Computed values

When O6 Sr1 Ta1 Y1 Zn1 [F4̄3m, cubic] is calculated with SCAN+rVV10, the harmonic average of the effective mass of holes over crystal directions is 0.688 m₀.

When Au1 In1 Ni2 [P4/mmm, tetragonal] is calculated with r2SCAN meta-GGA, the mean atomic volume is 14 Å³/atom.

When Ti2InN [P63/mmc] is calculated with r2SCAN meta-GGA, the mean atomic volume is 14 Å³/atom.

When Ni3 Ru1 Y4 [P4/mmm, tetragonal] is calculated with r2SCAN+rVV10, the mean density of states in a window of roughly ±0.4 eV centred on E_F is 0.547 states/eV per atom.

We ran HSE06 hybrid DFT on As1 B1 In1 P1 [R3m, rhombohedral] and found that its mean density of states in a window of roughly ±0.2 eV centred on E_F is 0.191 states/eV per atom and its avg. Fermi velocity v_F is 9.228 10⁵ m/s.

We ran PET-OMAD-S (machine-learned potential) on Hf1 Pb1 Rh1 [Pnma, orthorhombic] and found that its enthalpy of formation is -0.3 eV per atom.

When Mn1 Ni2 Sb1 [P4₂/mmc, tetragonal] is calculated with DFT (PBEsol), the mean atomic volume is 14 Å³/atom. When Mn1 Ni2 Sb1 (Fm-3m) is measured, the volume is 13.50 Å³/atom (diffraction).

When C₈H₁₀P₂ [P2₁/c, monoclinic] (under 1 GPa pressure) is calculated with rVV10, the mean atomic volume is 10 Å³/atom.